Computed values

With HSE06 with spin-orbit coupling, we obtain for chalcopyrite CdSiAs$_2$ (No. 122) (on the r2SCAN structure) a calculated E$_{gap}$ of 1.38 eV. Experiment gives it a band gap of 1.6 eV.

Calculations on B3 K1 O9 Zn4 (P2/c, no. 13) (geometry: r2SCAN) with HSE06 with spin-orbit coupling yield a calculated E$_{gap}$ of 4.75 eV.

With HSE06+D3, we obtain for PdIn (Pm-3m) a unit-cell edge length a of 3.213 Å. Experimentally, PdIn (Pm-3m) has a = 3.246 Å (CsCl type).

With HSE06, we obtain for inverse spinel NiFe$_2$O$_4$ (No. 74) (remark: the highest of several in any direction) an ω$_{LO}$(q → 0) of 712 1/cm.

Calculations on spinel HgIn$_2$S$_4$ (on the r2SCAN structure) with G0W0@PBE yield a calculated E$_g$ (direct) of 1.42 eV. As measured, HgIn2S4 (Fd-3m) has a smallest direct gap of 1.75 eV (optical reflection).

Calculations on InAs with HSE06+D3 (remark: without LO-TO splitting) yield a highest-frequency Γ mode without LO–TO splitting of 225 1/cm. In the lab, InAs (F-43m) shows a highest zone-centre phonon of 215 cm⁻¹ (polycrystal, far-infrared reflectivity).

Calculations on CaPtO$_3$ (No. 63) with HSEsol yield a mean atomic volume of 11.0 Å³ per atom. As measured, it has a volume of 11.40 Å³/atom (diffraction).

Calculations on CoPS$_3$ (No. 12) with vdW-DF2 yield a heat of formation of -0.24 eV per atom.

Calculations on C16 Zr$_2$Ni with r2SCAN, at 300 K with vibrations yield a mean atomic volume of 18.5 Å³ per atom. In the lab, it shows a volume of 18.32 Å³/atom (diffraction).

With PBEsol+U, we obtain for RbCoF3 (Pm-3m) (on the r2SCAN+D3 structure) (remark: on the structure from r²SCAN+D3) an electronic contribution to the dielectric constant of 2.69. As measured, it has an electronic permittivity of 2.18 (infrared reflectivity fit).

With HSE06, we obtain for RbTiO(AsO4) (Pna21) (remark: of the electrons alone, at long wavelengths) a refractive index (RI) of 1.80 and a linear birefringence of 0.0755. Experimentally, it has a refractive index of 1.9643 (single crystal, at 486.13 nm, greatest principal value, 293 K) and a size of the birefringence of 0.0782 (at 1064 nm).

With RPBE, we obtain for delafossite CuCrO$_2$ a unit-cell edge length a of 3.016 Å and a c lattice constant of 17.417 Å. Measurements on CuCrO2 (R-3m) find a = 2.975, c = 17.103 Å (polycrystal, XRD).